Computed values

CrSrO4 (P21/c) by DFT-PBE -> formation energy per atom -2.42 eV atom⁻¹ [experimental value: formation enthalpy -1435 kJ/mol (monoclinic)]
zincblende CuF by PBE0 -> formation energy per atom -1.04 eV atom⁻¹
CaMg2Bi2 (P-3m1) by HSE06+D3 -> formation energy per atom -0.69 eV atom⁻¹
ZrCuCsS3 (Cmcm) by RPBE -> formation energy per atom -1.22 eV atom⁻¹
K3B6O10Cl (R3m) by rev-vdW-DF2 -> formation energy per atom -2.50 eV atom⁻¹
NaGe3P3 (Pmc21) by revPBE+D3 -> formation energy per atom -0.17 eV atom⁻¹
Ga3Co (P42/mnm) by DFT-PBEsol -> formation energy per atom -0.30 eV atom⁻¹ [experimental value: formation enthalpy -118 kJ/mol (give or take 0.023, by high-temperature direct synthesis calorimetry)]
Ga2Ru (Fddd) by OFR2 -> formation energy per atom -0.40 eV atom⁻¹ [experimental value: formation enthalpy -123 kJ/mol (give or take 0.017, by direct synthesis calorimetry)]
CaTiSiO5 (C2/c) by SCAN -> formation energy per atom -3.36 eV atom⁻¹ [experimental value: CaTiSiO5 (P21/c): formation enthalpy -2603.3 kJ/mol (298 K)]
LiClO4 (Pnma) by vdW-DF-cx -> formation energy per atom -0.64 eV atom⁻¹ [experimental value: formation enthalpy -380.7 kJ/mol (298 K)]
AgIO3 (Pca21) by revTPSS (remark: it relaxed far from the starting structure) -> formation energy per atom -0.23 eV atom⁻¹ [experimental value: formation enthalpy -171.1 kJ/mol (298 K)]
VEuO4 (I41/amd) by PBE+D3 -> formation energy per atom -2.76 eV atom⁻¹